First-principles data

cubic perovskite barium zirconate / LAK / bulk modulus B 159 GPa
karrooite (magnesium dititanate) [No. 63] / PBEsol, Reuss's bound at 300 K, on the crystal relaxed again in that / bulk modulus B 163 GPa [measured: bulk modulus 158 GPa (karrooite (pseudobrookite type), disordered cations, K' fixed at 4, high-pressure X-ray diffraction)]
Nb2SnC MAX phase [P63/mmc] / r²SCANh / bulk modulus B 180 GPa [measured: bulk modulus 180 GPa (MAX phase)]
rock-salt strontium selenide [No. 225] / optB86b-vdW / bulk modulus B 45 GPa [measured: bulk modulus 45.2 GPa (powder)]
perovskite NaOsO<sub>3</sub> / revPBE+D3 / bulk modulus B 155 GPa [measured: bulk modulus 152 GPa (orthorhombic perovskite, synchrotron XRD compression to 41 GPa)]
cubic SrF2 [Fm-3m] / rev-vdW-DF2 / bulk modulus B 71 GPa [measured: bulk modulus 74 GPa]
chalcopyrite copper gallium sulfide [No. 122] / AM05 / bulk modulus B 85 GPa [measured: bulk modulus 96 GPa (chalcopyrite)]
Ti<sub>2</sub>GeC MAX phase [No. 194] / PBE+D3 / bulk modulus B 170 GPa [measured: bulk modulus 211 GPa (MAX phase)]
skutterudite LaRu<sub>4</sub>Sb<sub>12</sub> / PET-MAD, Reuss's bound at 300 K, on a structure that the potential relaxed and DFT didn't / bulk modulus B 80 GPa [measured: bulk modulus 98 GPa (filled skutterudite)]
pyrochlore yttrium dititanate / r²SCAN0 / bulk modulus B 218 GPa [measured: bulk modulus 204 GPa (high-pressure X-ray diffraction)]
barite (barium sulfate) / PET-OMAD, Reuss's bound at 300 K, on a structure that the potential relaxed and DFT didn't / bulk modulus B 47 GPa [measured: bulk modulus 58 GPa]
HgTe [F-43m] / vdW-DF2 / bulk modulus B 26 GPa [measured: bulk modulus 43 GPa (zincblende)]